Computed values

[r²SCAN+D3(BJ)-ATM] MgBi4O8 (P-1), -2% biaxial strain in the (001) plane: volume = 14.7 Å³ per atom
[vdW-DF2] hexagonal La₂O₃ (No. 164): volume = 17.6 Å³ per atom [experiment: La2O3 (Ia-3): volume = 18.62 Å³/atom (diffraction)]
[LDA] cubic TaNiCuZn (No. 216): volume = 12.6 Å³ per atom
[r2SCAN] tetragonal W₈Hg (No. 139), uniaxial strain ∥ [001]: +2.4%: volume = 16.5 Å³ per atom
[LAK] tetragonal ScTaAu₈ (No. 83): volume = 18.7 Å³ per atom
[PET-MAD-S 1.6 (machine-learned potential)] tetragonal RuPb₂ (No. 140): volume = 22.1 Å³ per atom
[optB88-vdW] tetragonal NiSn₄ (No. 139), (001) in-plane biaxial strain of +1.2%: volume = 25.0 Å³ per atom
[r2SCAN] orthorhombic ordered Ba₀.₅Sr₀.₅O₂ (No. 65), (100) in-plane biaxial strain of +0.5%: volume = 15.5 Å³ per atom
[LDA] trigonal V₅WC₃ (No. 156): volume = 10.7 Å³ per atom
[PET-OMAD-S (machine-learned potential)] BaAgSb (P-6m2): volume = 30.8 Å³ per atom [experiment: BaAgSb (P63/mmc): volume = 30.99 Å³/atom (diffraction)]
[r2SCAN] tetragonal InPO₄ (No. 141): volume = 11.0 Å³ per atom [experiment: InPO4 (Cmcm): volume = 11.75 Å³/atom (diffraction)]
[HSE06] Sr2EuAl (P4mm): volume = 41.9 Å³ per atom
[PBEsol] orthorhombic PtCuPS₂ (No. 36): volume = 16.2 Å³ per atom
[r2SCAN] LiInTe2 (P-3m1), +1.5% uniaxial strain along [11-20]: volume = 27.5 Å³ per atom
[SG4] orthorhombic ZrNb₂C (No. 65): volume = 15.9 Å³ per atom
[PBEsol] elpasolite K₂LiAlH₆: volume = 11.4 Å³ per atom